Calculated properties

[PET-OMat-S (machine-learned potential)] Mo3Cr2C2N3 (space group I4mm) (remark: without LO-TO splitting): highest zone-center phonon frequency = 661 cm-1
[DFT (PBEsol)] In2W3O12 (space group Pbcn), +3% biaxial strain in the (001) plane, other dimensions held (remark: without LO-TO splitting): highest zone-center phonon frequency = 991 cm-1
[PET-OMat-S (machine-learned potential)] Ti3VRh4 (space group I4/mmm) (remark: without LO-TO splitting): highest zone-center phonon frequency = 283 cm-1
[PET-OMat-S (machine-learned potential)] In2Ti2Al3Sb7 (space group R3m) (remark: without LO-TO splitting): highest zone-center phonon frequency = 299 cm-1
[SevenNet-l3i5 (machine-learned potential)] Pd7Au2 (space group P-31m) (remark: without LO-TO splitting): highest zone-center phonon frequency = 165 cm-1
[DFT-LDA] Bi2S2Se (space group Immm) (remark: without LO-TO splitting): highest zone-center phonon frequency = 229 cm-1
[rVV10] C26H16 (space group P-1) (remark: without LO-TO splitting): highest zone-center phonon frequency = 3106 cm-1
[rev-vdW-DF2] HfS2 (space group P-3m1), on the lattice of HfSe2 (remark: without LO-TO splitting): highest zone-center phonon frequency = 303 cm-1; vs expt.: unstrained HfS2 (P-3m1): highest zone-centre phonon 338 cm⁻¹ (Raman at room temperature)